Simulation summary

r²SCAN run on tetragonal PtO in P4_2/mmc, No. 131 finished: volume = 12.9 Å3/atom [experiment: volume 12.34 Å³/atom (diffraction)]
GGA-PBE run on monoclinic CsPbLuF6 in P2_1, No. 4 finished: volume = 19.4 Å3/atom
r2SCAN+rVV10 run on tetragonal NaBrF4 in I4/mcm, No. 140 finished: volume = 13.8 Å3/atom
r2SCAN+rVV10 run on NaLiAuBi in Pmmn finished: volume = 23.4 Å3/atom
HSE run on monoclinic TiTeI in C2/m, No. 12 finished: volume = 34.0 Å3/atom
r²SCAN run on tetragonal InBF4 in I-42m, No. 121 finished: volume = 17.4 Å3/atom [experiment: InBF4 (Pnma): volume 16.09 Å³/atom (diffraction)]
r²SCAN run on tetragonal OsGa3 in P4_2/mnm, No. 136 finished: volume = 17.8 Å3/atom
r²SCAN run on cubic Hf3Ni3Sb2As2 in I2_13, No. 199 finished: volume = 17.2 Å3/atom
r²SCAN run on cubic NaTi2O4 in Fd-3m, No. 227 finished: volume = 11.5 Å3/atom [experiment: NaTi2O4 (Pnma): volume 10.51 Å³/atom (diffraction)]
HSE run on monoclinic BaSm3Fe4O11 in Pm, No. 6 finished: volume = 12.4 Å3/atom
rev-vdW-DF2 run on NO3Cl in Cmc21 finished: volume = 16.3 Å3/atom
r²SCAN run on La2HfTiO6 in P21/c finished: volume = 13.4 Å3/atom